First-principles data

[GFN1-xTB (tight binding)] hcp Ir (space group P6_3/mmc): atomic volume = 15.4 Å³ per atom [measured: Ir (Fm-3m): volume 14.15 Å³/atom (diffraction)]
[TPSS] stannite Cu2CdSnS4 (space group I-42m) (remark: doubtful: the gap is so narrow that the bands may be crossed or inverted): calculated electronic band gap = 0.10 eV [measured: band gap 1.29 eV (stannite, direct)]
[DFT (r2SCAN)] NiCuAl2 (space group P3m1): phonon contribution to the basal-plane electrical resistivity at room temperature = 7.907 μΩ-cm, c-axis resistivity due to electron-phonon scattering at room temperature = 6.733 μΩ-cm, electron-phonon coupling parameter = 0.251, electron mean free path λ (300 K) = 14.97 nm
[DFT-PBEsol] NaLi2BiI6 (space group R3), biaxially strained by -1.5% in the (0001) plane: calculated electronic band gap = 2.66 eV
[DFT (r2SCAN)] BaSeBr (space group Immm) (remark: without LO-TO splitting): highest optical phonon frequency at Γ = 274 1/cm
[hybrid DFT (HSE06)] La3PS2 (space group Immm): Debye temperature from elastic constants = 331.9 K
[r2SCAN+D3(BJ)] CaCdAsCl (space group R-3m): lowest zone-centre optic mode frequency (negative when imaginary) = 51.43 1/cm
[r2SCAN+rVV10] PbSc2RuO6 (space group R3), +2% biaxial strain in the (0001) plane, other dimensions held: net magnetic moment μ = 0.20 μ_B/atom